Calculated properties

[MACE-MPA-0 (machine-learned potential)] FeCoB2 in I-4m2: compression modulus = 242 GPa
[revPBE] Ti3CN2 (10-10) in P-3m1, film thickness 7.8 Å: near-Fermi-level density of states (DOS, window half-width ≈ 0.2 eV) = 0.404 states/eV per atom
[HSE03] TiSnO4 in I-4m2, (100) surface, 3.8 Å film: ionisation energy = 8.63 eV
[HSEsol] SnOS (001) in P213, film thickness 5.7 Å: ionisation energy = 6.79 eV
[PBE] ordered Al0.25In0.75Sb in Pm-3m (remark: doubtful: it includes the strain energy of another functional's geometry): enthalpy of mixing ΔH_mix from the Fm-3m end members InSb and AlSb = 26.48 meV per atom
[HSEsol] BiCuSeO (100) in P4/nmm, film thickness 7.9 Å: electron affinity = 3.76 eV
[PW91] chalcopyrite CdGeAs2 in I-42d, (110) surface, 6.4 Å film: theoretical band gap = 0.53 eV; vs experimental value: bulk CdGeAs2 (I-42d): band gap 0.53 eV
[SCAN] ordered Ge0.5Si0.5O2 in P21, Ga_Si center, 1/4 substitution: net magnetic moment of the simulation cell (spin only) = 1 μB, largest single-site spin moment (m_max) = 0.207 μB
[WC] Al, (001) film, about 10 Å thick, with In for the outermost Al: near-Fermi-level density of states (DOS, window half-width ≈ 0.2 eV) = 0.426 states/eV per atom
[WC] AuCrS2 in R-3m: largest single-site spin moment (m_max) = 2.754 μB
[MACE-MPA-0 (machine-learned potential)] ordered In0.5Ga0.5P0.5Sb0.5 in R3m: formation enthalpy = -0.10 eV atom⁻¹
[PBEsol] ordered Zr0.5Ti0.5O2 in I41/a: a-axis lattice constant = 4.943 Å, c lattice constant = 10.39 Å, density ρ = 5.314 g/cm³, mean nearest-neighbour distance = 1.896 Å, closest atom–atom distance = 1.849 Å; vs experimental value: Zr0.5Ti0.5O2 (orthorhombic, Pbcn): density 5.15 g/cm³ (theoretical density from unit cell)